DFT results

Formula  Space group  System  Theory  Remark  Result  observed
tetragonal Ir2ZrCa  P4/mmm, no. 123  -  r²SCAN+SOC  -  volume 18.8 Å³ per atom  -
BaMn2Bi2  I4/mmm  at 2 GPa  BEEF-vdW  -  largest spin moment on one atom 3.897 μB  BaMn2Bi2 (ThCr2Si2-type, I4/mmm) at ambient pressure: ordered moment 3.83 μB (single crystal, for Mn, 4 K, single-crystal neutron diffraction)
monoclinic Na4H4TeS3  Cm, no. 8  -  MACE-MPA-0+D3(BJ) (machine-learned potential)  -  energy of formation -0.56 eV per atom  -
monoclinic SnPb2MgTe4  C2/m, no. 12  -  mBEEF  doubtful: it includes the strain energy of another functional's geometry  energy of formation -0.47 eV per atom  -